Calculated properties

MoO3 (P31m)
functional: r2SCAN+rVV10
volume per atom: 15.2 Å³/atom
experimental value: MoO3 (Pnma): volume = 12.69 Å³/atom (diffraction)

Rb2PtI2Br4 (I4/mmm)
functional: r2SCAN+rVV10
volume per atom: 33.7 Å³/atom

rhombohedral As$_{2}$BaCd$_{2}$O$_{8}$ (R$\bar{3}$)
functional: DFT (r2SCAN)
volume per atom: 14.0 Å³/atom

orthorhombic Cs$_{2}$MnSe$_{2}$ (Ibam)
functional: r2SCAN+rVV10
volume per atom: 35.6 Å³/atom
experimental value: volume = 36.33 Å³/atom (diffraction)

hexagonal LaPd$_{6}$Y (P6$_{3}$/mmc)
functional: DFT (r2SCAN)
volume per atom: 18.0 Å³/atom

rhombohedral B$_{2}$C$_{5}$Os$_{3}$W$_{5}$ (R3m), spin-unpolarized
functional: DFT (r2SCAN)
volume per atom: 10.7 Å³/atom

BaHf(BO3)2 (P21/m)
functional: DFT-PBE
volume per atom: 12.5 Å³/atom
experimental value: BaHf(BO3)2 (R3c): volume = 13.00 Å³/atom (295 K, diffraction)

triclinic AlO$_{8}$RbSe$_{2}$ (P$\bar{1}$)
functional: DFT (r2SCAN)
volume per atom: 15.6 Å³/atom

orthorhombic Ag$_{2}$CdFe$_{2}$Se$_{5}$ (Cmc2$_{1}$)
functional: DFT (r2SCAN)
volume per atom: 25.0 Å³/atom

monoclinic CoGd$_{2}$Ge$_{2}$ (C2/m)
functional: DFT (r2SCAN)
volume per atom: 20.4 Å³/atom

Y2Os3Al (P63/mmc)
functional: DFT (r2SCAN)
volume per atom: 18.1 Å³/atom

MnFeO3 (C2)
functional: r2SCAN+U
volume per atom: 10.2 Å³/atom

trigonal AlF$_{6}$MgNa (P321)
functional: PBE0
volume per atom: 11.2 Å³/atom

tetragonal CsKS (P4/nmm)
functional: HSEsol
volume per atom: 34.6 Å³/atom

AlPb2Cl7 (Pmn2_1, No. 31)
functional: r2SCAN+rVV10
volume per atom: 28.5 Å³/atom

tetragonal As$_{2}$MnZr (I$\bar{4}$2d)
functional: DFT (r2SCAN)
volume per atom: 26.3 Å³/atom

LaScF6 (C2)
functional: DFT (r2SCAN)
volume per atom: 12.9 Å³/atom

orthorhombic Lu$_{2}$MgSe$_{4}$ (Imma)
functional: r2SCAN+rVV10
volume per atom: 24.5 Å³/atom

FeVMoO7 (R3)
functional: r2SCAN+U
volume per atom: 17.4 Å³/atom
experimental value: FeVMoO7 (P-1): volume = 14.30 Å³/atom (153 K, diffraction)

monoclinic Ni$_{3}$O$_{6}$Sr (C2/m)
functional: r2SCAN+U
volume per atom: 12.2 Å³/atom

monoclinic AuO$_{4}$P (C2/c)
functional: hybrid DFT (HSE06)
volume per atom: 14.7 Å³/atom

HgCoSe2 (I-42d)
functional: DFT (r2SCAN)
volume per atom: 24.8 Å³/atom

monoclinic Ba$_{2}$Cu$_{2}$Se$_{5}$Th (C2/m)
functional: rev-vdW-DF2
volume per atom: 26.3 Å³/atom

hexagonal AuCs$_{5}$Te$_{2}$ (P6$_{3}$/mmc)
functional: DFT-PBE
volume per atom: 62.6 Å³/atom